crystal & symmetry & case & theory & remark & result & measured \\
\hline
Hg3SSeTe & P3m1 & - & r2SCAN meta-GGA & - & bulk modulus B$_{0}$ 47 GPa & - \\
ZrGe$_{2}$SiO$_{8}$ & Cmm2 & - & DFT-LDA & - & volume per atom 9.8 Å^3/atom & - \\
ScBi$_{2}$AlO$_{6}$ & Imm2 & - & MACE-MPA-0 (machine-learned potential) & without LO-TO splitting & maximum zone-center phonon frequency (no LO-TO splitting) 638 cm⁻¹ & - \\
GaAlSb$_{2}$ & P3m1 & - & PBEsol+D3(BJ) & - & calculated E$_{gap}$ 0.58 eV & - \\
Hf$_{2}$Se$_{3}$S & - & sheet, uniaxial strain of +1.6% parallel to the shortest primitive vector, no Poisson relaxation & PBE0@PBE & - & calculated E$_{g}$^dir 2.185 eV & - \\
rock-salt CsF & Fm-3m & - & PW91 & - & calculated E$_{g}$^dir 5.789 eV & - \\
In$_{2}$B$_{4}$N$_{3}$Sb$_{3}$ & P3m1 & - & r2SCAN+rVV10 & - & volume per atom 15.8 Å^3/atom & - \\
AlSn & C2/m & - & r2SCAN meta-GGA & doubtful: it includes the strain energy of another functional's geometry & formation enthalpy 0.23 eV per atom & - \\
BaTiO3 & Pm-3m & on the lattice of PbTiO3 & r2SCAN+rVV10 & - & calculated E$_{gap}$ 2.24 eV & unstrained BaTiO3 (Pm-3m): band gap 3.41 eV (thermal gap from high-temperature equilibrium conductivity (above 600 C), conductivity minimum vs PO2) \\
PtCoSi & F$\bar{4}$3m & - & DFT-LDA & doubtful: it includes the strain energy of another functional's geometry & formation enthalpy -0.53 eV per atom & - \\
Ti2NbVN4 & R3m & -1.5% biaxial strain in the (10-10) plane & GFN1-xTB (tight binding) & - & volume per atom 8.1 Å^3/atom & - \\
PdNiIn$_{2}$ & P2$_{1}$/m & - & GGA-PBE & - & density 9.309 g/cm³; average nearest-neighbor distance ⟨d$_{NN}$⟩ 2.680 Å; cell parameter a 5.434 Å; unit cell dimension b 4.394 Å; unit-cell edge length c 5.908 Å; lattice angle β of the conventional cell 93.10 degrees & - \\
CrGe$_{2}$Se$_{3}$ & Immm & - & SevenNet-l3i5 (machine-learned potential) & without LO-TO splitting & maximum zone-center phonon frequency (no LO-TO splitting) 172 cm⁻¹ & - \\
InGa$_{2}$Al$_{3}$P$_{6}$ & Pm & +0.5% isotropic strain within the (010) plane & PET-OMat-S (machine-learned potential) & - & elastic strain energy 0.531 meV per atom; average in-plane stress (tensile positive) 0.788 GPa & - \\
CsSb$_{2}$Se$_{4}$ & P$\bar{1}$ & - & HSEsol & - & calculated E$_{g}$^dir 1.843 eV & - \\
Tl$_{4}$As$_{3}$ & R$\bar{3}$m & - & GGA-PBEsol & - & density 9.727 g/cm³; average nearest-neighbor distance ⟨d$_{NN}$⟩ 2.875 Å; cell parameter a 4.146 Å; unit-cell edge length c 35.86 Å; mean first-shell distance ⟨R⟩ for the Tl site 2.891 Å & - \\
La2FeScO6 & R-3 & - & CHGNet 0.3.0 (machine-learned potential) & - & volume per atom 13.0 Å^3/atom & - \\
CrCTe & Pmn2$_{1}$ & -2% isotropic strain within the (010) plane & MACE-MPA-0 (machine-learned potential) & doubtful: it relaxed to a cell whose proportions differ from the given one's by over 8% & elastic strain energy 4.543 meV per atom; average in-plane stress (tensile positive) -2.421 GPa & - \\
Zn$_{5}$S$_{4}$Se & I$\bar{4}$m2 & -2.4% isotropic strain within the (001) plane & GGA-PBEsol & - & electron band mass 0.15 m₀ & - \\
SnSiC$_{2}$ & P6$_{3}$mc & - & GGA-PBE & - & volume per atom 13.4 Å^3/atom & - \\
MgZn$_{3}$Te$_{4}$ & Amm2 & +1.5% isotropic strain within the (001) plane & HSE06 hybrid DFT & - & calculated E$_{g}$^dir 2.036 eV & unstrained MgZn3Te4 (alloy, F-43m): band gap 2.4 eV (UV-vis-NIR transmittance) \\
AuCo$_{4}$In$_{3}$ & P$\bar{6}$m2 & - & r2SCAN meta-GGA & - & volume per atom 17.2 Å^3/atom & - \\
GdPd2C2 & Fddd & - & PBE+U & - & cell parameter a 6.940 Å; unit cell dimension b 9.083 Å; unit-cell edge length c 9.251 Å & - \\
CuBiTe$_{2}$ & R$\bar{3}$m & - & r2SCAN meta-GGA & - & formation enthalpy -0.06 eV per atom & CuBiTe2 (phase not stated): formation enthalpy -61.3 kJ/mol (298 K, EMF) \\
MgO (magnesium oxide) & - & under uniaxial strain of -1.5% in the [111] direction & rSCAN & - & directionally averaged hole effective mass (harmonic mean) 0.879 m₀ & - \\
VSSe & P$\bar{3}$m1 & - & PBE+D3(BJ) & - & volume per atom 18.0 Å^3/atom & - \\
MnPbO3 & R3m & on the lattice of MnSnO3 & GGA-PBEsol & - & magnetic moment per atom 0.60 Bohr magnetons per atom & - \\
Sc$_{6}$YN$_{7}$ & R$\bar{3}$m & - & GGA-PBEsol & - & volume per atom 11.6 Å^3/atom & - \\
Ti$_{3}$Ag & Pm$\bar{3}$n & - & LAK & - & volume per atom 17.6 Å^3/atom & Ti3Ag (P4/mmm): volume 17.31 Å³/atom (diffraction) \\
AuBr (gold(I) bromide) & I4$_{1}$/amd & at p = 2 GPa & GGA-PBE & - & cell parameter a 7.020 Å; density 8.162 g/cm³; average nearest-neighbor distance ⟨d$_{NN}$⟩ 2.452 Å; d$_{min}$(Br–first shell) 2.452 Å; longest Br–neighbour distance in the first coordination sphere 2.452 Å; relative volume change -13.67 % & AuBr (I41/amd) at ambient pressure: a = 6.94, c = 9.252 Å (diffraction); AuBr (tetragonal) at ambient pressure: density 8.2 g/cm³ (298 K) \\
Pb$_{5}$STe$_{4}$ & I4/mmm & +0.75% isotropic strain within the (001) plane & GGA-PBE & - & electron band mass 0.20 m₀ & - \\
PbMgSe$_{2}$ & P3m1 & - & DFT-LDA & - & directionally averaged hole effective mass (harmonic mean) 0.806 m₀ & - \\